With PET-OMat-S (machine-learned potential), we obtain for Hf2NbN3 (space group P-3m1) a volume per atom of 11 Å³/atom.
Calculations on a (010)-oriented surface of Li₂PdO₂ (space group Immm, #71) (5.7 Å film) with PBEsol yield a calculated band-gap energy of 1.0 eV.
Calculations on Hf₅C₂N₃ (space group R3̄m, #166) with PBE yield an average DOS within approximately ±0.2 eV of the Fermi level of 0.231 states/eV per atom.
With r2SCAN, we obtain for a (001) film of NaCl (about 14 Å thick) an ionization potential (IP) of 7.0 eV.
Calculations on the (100) surface of BiCuSeO (space group P4/nmm) (7.9 Å film) with PBEsol (remark: doubtful: it includes the strain energy of another functional's geometry) yield a surface energy of 0.7 J/m2.
Calculations on a (010)-oriented surface of SnGe₂C₃ (space group Imm2, #44) (5.0 Å film, hydrogen-capped) with MACE-MPA-0 (machine-learned potential) yield a surface formation energy with respect to the bulk and H₂ molecules of -0.597 J/m2.
Calculations on a 2D sheet of AlIn₂GaSe₄ with PET-MAD-S 1.6 (machine-learned potential) yield an E_mix (reference: In₃GaSe₄ and Al₃GaSe₄ sheets of the same type) of -4.027 meV per atom.
With PBE+D3(BJ), we obtain for a 2D sheet of NbSe₂ (space group P6₃/mmc, #194) (1 layer) a formation enthalpy of -0.7 eV/atom.
Calculations on neutral antisite aluminum on the zinc sublattice (Al_Zn) in ZnAl₂O₄ spinel (space group Fd3̄m, #227) (28-atom cell, from the pure elements) with MACE-MPA-0 (machine-learned potential) yield a defect formation enthalpy ΔH_f of -2.3 eV.
With PBEsol, we obtain for a 2D sheet of Fe₄S₂TeSe (remark: doubtful) a unit-cell edge length a of 3.632 Å, a mean nearest-neighbor separation of 2.200 Å, a thickness d from the bottommost to the topmost atom of 2.776 Å, an average nearest-neighbor distance around Se (CN = 4) of 2.290 Å and an average nearest-neighbor distance around Te (CN = 4) of 2.457 Å.
With PBEsol, we obtain for HfZr₇C₆N₂ (space group C2/m, #12) an average DOS within approximately ±0.4 eV of the Fermi level of 0.197 states/eV per atom and an energy relative to the composition-weighted average of HfZr₇N₈ and HfZr₇C₈ in their C2/m forms of -40.79 meV per atom.
With PBE, we obtain for a (010)-oriented surface of MgCd₂SeTe₂ (space group Cm, #8) (4.5 Å film) a calculated band-gap energy of 2.3 eV.
Calculations on Sr₂ZrRuO₆ (space group I4/m, #87) with r2SCAN yield an average DOS within approximately ±0.4 eV of the Fermi level of 0.253 states/eV per atom, a spin polarization near E_F of -99.69 % and a maximum local spin moment of 1.462 μ_B.
With PBEsol, we obtain for a (100)-oriented surface of TaNbTe₈ (space group P422, #89) (6.5 Å film) a surface energy of 0.2 J/m2.
With PBE, we obtain for a (100)-oriented surface of NbP₂ (space group C2/m, #12) (15.4 Å film) an E_vac − E_F of 3.6 eV.
Calculations on a neutral Hf interstitial in HfNCl (space group R-3m) (under +1.6% of biaxial strain in the (0001) plane (on the ordered crystal's own axes), 24-atom cell) with PBE+D3(BJ) yield a net μ_spin per cell of 2.031 μ_B.
With SevenNet-0 (machine-learned potential), we obtain for a neutral missing oxygen atom (v_O) in PbSiO₃ (space group Pm3̄m, #221) (40-atom cell, from the pure elements) a defect formation enthalpy ΔH_f of 4.1 eV.
Calculations on a (100)-oriented film of TaWGe₂Si₂ (about 8 Å thick (on the ordered crystal's own axes)) with PBE yield an E_vac − E_F of 4.3 eV.
With LDA, we obtain for an antimony-on-tellurium substitution (Sb_Te) in LaTeF (space group P4/nmm, #129) (1 in 8) (remark: doubtful: the moment doesn't fit the electron count, so bands are partly filled on this k-mesh) a net μ_spin per cell of 0.555 μ_B and a maximum local spin moment of 0.269 μ_B.
With revPBE, we obtain for the (0001) surface of alpha-Ga2O3 (space group R-3c) (9.1 Å film) an ionization potential (IP) of 6.7 eV.
Calculations on a (100)-oriented surface of YPt₂Si₂ (space group P4/nmm, #129) (4.2 Å film) with PBE yield a surface energy of 1.3 J/m2.
Calculations on a (110)-oriented surface of NiAg₂Al₅ (space group Pmm2, #25) (9.3 Å film) with MACE-MPA-0 (machine-learned potential) yield a surface energy of 0.6 J/m2.
Calculations on a (010)-oriented surface of LiNb₂O₅ (space group Pmmn, #59) (6.1 Å film) with r2SCAN (remark: doubtful) yield an average DOS within approximately ±0.2 eV of the Fermi level of 0.175 states/eV per atom.
Calculations on In₆Se₅S (space group Cm, #8) with SevenNet-0+D3(BJ) (machine-learned potential) yield a lowest Γ-point phonon frequency excluding acoustic modes (imaginary reported as negative) of 23.40 cm-1.
With HSE06@PBE, we obtain for a (100)-oriented surface of alpha-cristobalite SiO₂ (5.0 Å film) a calculated smallest valence-to-conduction band gap at the same k-point of 7.668 eV. As measured, bulk SiO2 (P42/mnm) has an optical gap of 8.75 eV (single crystal, 290 K, optical absorption threshold).
With PBE+D3, we obtain for a sheet of γ-InSe (space group R3m) (2 layers) a cleavage energy E_cl of 0.3 J/m2.
With MACE-MPA-0 (machine-learned potential), we obtain for a (100)-oriented surface of Mg₂SnSiN₄ (space group I4̄, #82) (7.1 Å film) a surface energy of 2.7 J/m2.
With PBE+D3(BJ), we obtain for a sheet of δ-GaSe (space group P63mc) (2 layers) a mean nearest-neighbor separation of 2.468 Å, a thickness d from the bottommost to the topmost atom of 12.79 Å and an average spacing between adjacent layers of 7.962 Å.
With rev-vdW-DF2, we obtain for an arsenic-on-sulfur substitution (As_S) (next to 3 Mo) in TaMoS₂Se₂ (space group P3m1, #156) (under -1.5% of biaxial strain in the (0001) plane, 1 in 8) (remark: doubtful) an average DOS within approximately ±0.4 eV of the Fermi level of 0.494 states/eV per atom.
Calculations on a (112̄0)-oriented surface of ScAgS₂ (space group R3m, #160) (3.7 Å film) with PBE yield a CBM depth below vacuum of 3.9 eV.
Calculations on RuNiGe2 (space group Pmn21) with SevenNet-l3i5 (machine-learned potential) yield a formation enthalpy of -0.3 eV/atom.
Calculations on the (11-20) surface of CoCu (space group P-6m2) (3.7 Å film) with vdW-DF-cx yield an E_vac − E_F of 4.4 eV.